Simulation summary

Li₇SbO₆ [R3] by r2SCAN → shear elastic modulus 61.9 GPa, Young's modulus 154 GPa, Poisson coefficient 0.24, ρ 3.45 g/cm³, inverse volume compressibility 98.4 GPa, universal anisotropy index A^U 0.35
BaWF5 [C2/c] by r2SCAN+U → 5p-projected electron count per Ba site in the occupied bands 5.9, barium 5p band centre (filled states only, valence band top at zero) -11.98 eV, 5d-projected electron count per W site in the occupied bands 3.8, tungsten 5d band centre (filled states only, valence band top at zero) -2.58 eV, 2p-projected electron count per F site in the occupied bands 5.7, fluorine 2p band centre (filled states only, valence band top at zero) -5.08 eV
NbRbCsF₆ [P3̄1c] by r2SCAN → saturation magnetization 0.061 T
NpCu₂Na₂Se₄ [C2/m] by r2SCAN → mean Bader charge on sodium atoms 0.87 e, mean Bader charge on copper atoms 0.34 e, mean Bader charge on neptunium atoms 1.84 e, mean Bader charge on selenium atoms -1.06 e
AlZn₃Ta₂ [P6₃/mmc] by r2SCAN → product of resistivity and electron mean free path along the least favourable axis 23.8 ×10⁻¹⁶ Ω m²
Rh₂Zr₂Mg [P4/mbm] by r2SCAN → intraband plasma frequency 3.46 eV, RMS Fermi velocity 3.25 ×10⁵ m/s, product of electrical resistivity ρ and carrier mean free path λ 14.5 ×10⁻¹⁶ Ω m², min. plasma freq. 2.80 eV, maximum plasma frequency 3.75 eV, product of resistivity and electron mean free path along the most favourable axis 12.8 ×10⁻¹⁶ Ω m²
ScPdZnAl [F-43m] by r2SCAN → 3d-projected electron count per Sc site in the occupied bands 2.1, barycentre of the filled part of the Sc 3d band referenced to the Fermi energy -2.15 eV, 4d-projected electron count per Pd site in the occupied bands 9.3, barycentre of the filled part of the Pd 4d band referenced to the Fermi energy -3.60 eV, 3d-projected electron count per Zn site in the occupied bands 9.9, barycentre of the filled part of the Zn 3d band referenced to the Fermi energy -7.71 eV
C₁₆H₁₂B₂Mn₂O₆ [P2₁/c] by r2SCAN+rVV10 → energy above the ground-state hull 437 meV/atom, cohesive energy of the solid 5.24 eV atom⁻¹, ρ 1.78 g/cm³
Sn₆AuCu [C2/m], 119Sn Mössbauer effect by r2SCAN → average Mössbauer isomer shift (IS) referenced to CaSnO₃ or SnO₂ 2.36 mm/s
vanadia (V₂O₅) [C2/m] by HSE06 → computed minimum direct band gap 3.31 eV, computed band-gap energy (incl. SOC) 3.14 eV; vs experiment: V2O5 (Pmmn): smallest direct gap 2.3 eV (powder, diffuse reflectance), band gap 2.2 eV (indirect)
Zn₃Cu₉Ca₂ [C222] by r2SCAN → real part of the dielectric constant at a wavelength of 633 nm -17, ε_2 at 633 nm 11
Y2NiGe2 [C2/m] by r2SCAN → Ni local moment 0.04 μ_B
V₂PuBaO₈ [C2/m] by HSE06 → computed minimum direct band gap 3.33 eV
Ba5Bi2OS [P4/mmm] by HSE06 → computed E_g 1.02 eV
La4PdGa [C2/c] by r2SCAN → bulk modulus B_0 30 GPa
W₂SrO₆ [C2/m] by r2SCAN+U → minimum W–O interatomic distance 1.89 Å, minimum Sr–O interatomic distance 2.54 Å
MgRb₂IBr₃ [Immm] by r2SCAN+rVV10 → average Bader volume of Rb 30.5 Å^3, average Bader volume of Mg 6.0 Å^3, average Bader volume of I 45.4 Å^3, average Bader volume of Br 44.0 Å^3
IrEu₃O₇ [Cmcm] by r2SCAN → magnitude of the spin contribution to the europium magnetic moment in the presence of SOC 5.98 μ_B, magnitude of the spin contribution to the iridium magnetic moment in the presence of SOC 0.82 μ_B, magnitude of the spin contribution to the oxygen magnetic moment in the presence of SOC 0.18 μ_B, net spin magnetic moment including spin–orbit interaction 16.10 μB per formula unit
Ta₄Cr₂PdSe₁₂ [C2/m] by r2SCAN+rVV10 → mean Bader charge on palladium atoms 0.10 e, mean Bader charge on chromium atoms 1.02 e, mean Bader charge on tantalum atoms 1.71 e, mean Bader charge on selenium atoms -0.75 e
Sr₇Br₂Cl₁₂ [P6̄] by HSE06 → computed minimum direct band gap 6.06 eV, computed band-gap energy (incl. SOC) 5.93 eV, computed min. direct gap (incl. SOC) 5.93 eV
Sn₁₂Co₄Ca [Im3̄] by r2SCAN → formation enthalpy 0.04 eV atom⁻¹
AgRbPS₃ [C2/m] by r2SCAN+rVV10 → m_h* along b 0.64 m_e, hole eff. mass (12° from ab-plane normal) 2.2 m_e, hole effective mass m_h* at 12° from [100] 3.0 m_e
Ca3Sn [P63/mmc] by r2SCAN → mean Bader charge on calcium atoms 1.15 e, mean Bader charge on tin atoms -2.71 e
Cr₃ScO₉ [Cc] by r2SCAN+U → EFG tensor eigenvalue V_zz for Sc -1.04 ×10²¹ V/m², asymmetry parameter η of the Sc EFG tensor 0.96, Sc quadrupolar coupling magnitude 5.53 MHz, position of the highest-frequency peak in the scandium NQR spectrum 1.07 MHz
AlRu₂Sc [P4/mmm] by r2SCAN → ħω_p (intraband, unscreened) 6.16 eV, minimum unscreened plasma energy over polarizations 6.00 eV, lowest plasmon energy 16.67 eV, plasmonic quality factor −ε_1/ε_2 at 633 nm 0.31, solar energy absorption of an opaque layer 41 %, daylight transmittance of a 10 nm film 52 %
TaAu₃Se₄ [P4̄3m] by r2SCAN+rVV10 → electron effective mass 0.21 m_e
HfNi5 [Cmmm] by r2SCAN → formation enthalpy -0.25 eV atom⁻¹
Sr2InSn4 [P21/m] by r2SCAN → EFG tensor eigenvalue V_zz for In -7.97 ×10²¹ V/m², asymmetry parameter η of the In EFG tensor 0.97, In quadrupolar coupling magnitude 149 MHz, position of the highest-frequency peak in the indium NQR spectrum 22.8 MHz
W₃NpTl₂O₁₂ [R3̄m] by r2SCAN+U → 5f-projected electron count per Np site in the occupied bands 3.7, neptunium 5f band centre (filled states only, valence band top at zero) -0.69 eV, 5d-projected electron count per W site in the occupied bands 2.9, tungsten 5d band centre (filled states only, valence band top at zero) -5.25 eV, 2p-projected electron count per O site in the occupied bands 4.8, oxygen 2p band centre (filled states only, valence band top at zero) -3.38 eV
CsCaCO₃F [P6̄2m] by r2SCAN → bulk-to-shear modulus ratio 1.94, longitudinal sound velocity 4.98 km s⁻¹, shear wave velocity 2.75 km s⁻¹, v_m 3.06 km s⁻¹, T_Debye 361 K, minimum lattice contribution to the thermal conductivity 0.91 W/m-K
HgRh2Se4 [Fd-3m] by r2SCAN → average Bader volume of Hg 27.2 Å^3, average Bader volume of Rh 15.9 Å^3, average Bader volume of Se 23.7 Å^3
Al₂InSc₅ [I4/mcm] by r2SCAN → DOS at E_F 0.71 per eV per atom